Simulation summary

Cs2YAsSe (P-6m2), +1.6% uniaxial strain along [11-20] by DFT-PBE => cell volume per atom 48.1 Å³ per atom
LaZn (Pm-3m) by vdW-DF-C09 => cell volume per atom 24.9 Å³ per atom; vs experiment: volume 26.37 Å³/atom (diffraction)
ZrGa2-type TiAl$_2$ by DFT-PBEsol => cell volume per atom 15.5 Å³ per atom; vs experiment: volume 16.09 Å³/atom (diffraction)
Hf2CoCu (P4/mmm) by DFT-PBEsol => cell volume per atom 15.6 Å³ per atom
SrAl2PbO6 (Imm2), at 3 GPa by DFT-PBE => cell volume per atom 10.9 Å³ per atom
24R-SiC (R3m), +0.75% biaxial strain parallel to (0001) by Tersoff (force field) => cell volume per atom 10.2 Å³ per atom; vs experiment: unstrained SiC (24-layer polytype, R3m): volume 10.37 Å³/atom (diffraction)
Fe$_2$Co$_4$InSi (R$\bar{3}$m) by SevenNet-0 (machine-learned potential) => cell volume per atom 12.2 Å³ per atom
InTe (C2/m) by PBE+D3 (remark: doubtful: it relaxed to a cell whose proportions differ from the given one's by over 8%) => cell volume per atom 33.3 Å³ per atom; vs experiment: InTe (Fm-3m): volume 29.22 Å³/atom (diffraction)
RuO4 (C2/c) by r²SCAN+D3(BJ) => cell volume per atom 14.6 Å³ per atom
Au$_3$CuSn$_4$ (P2/m), uniaxial strain ε = -3% along [001] by DFT-PBEsol => cell volume per atom 21.3 Å³ per atom
klockmannite CuSe (P63/mmc) by DFT-PBE => cell volume per atom 20.9 Å³ per atom; vs experiment: volume 19.31 Å³/atom (diffraction)
B2 RhAl by rSCAN => cell volume per atom 13.3 Å³ per atom
tetragonal perovskite PbTiO$_3$, +0.5% biaxial strain parallel to (001) by SCAN (remark: doubtful: it relaxed to a cell whose proportions differ from the given one's by over 8%) => cell volume per atom 13.1 Å³ per atom; vs experiment: unstrained PbTiO3 (P4mm): volume 12.66 Å³/atom (90 K, diffraction)
Si$_4$C$_3$Ge (P$\bar{4}$m2) by DFT (LDA) => cell volume per atom 12.0 Å³ per atom
B2 RuTi (Pm-3m) by DFT-PBE => cell volume per atom 14.6 Å³ per atom; vs experiment: volume 14.47 Å³/atom (diffraction)
wurtzite AlSb, -0.75% biaxial strain parallel to (10$\bar{1}$0) by DFT-PBEsol => cell volume per atom 29.0 Å³ per atom; vs experiment: unstrained AlSb (F-43m): volume 28.86 Å³/atom (diffraction)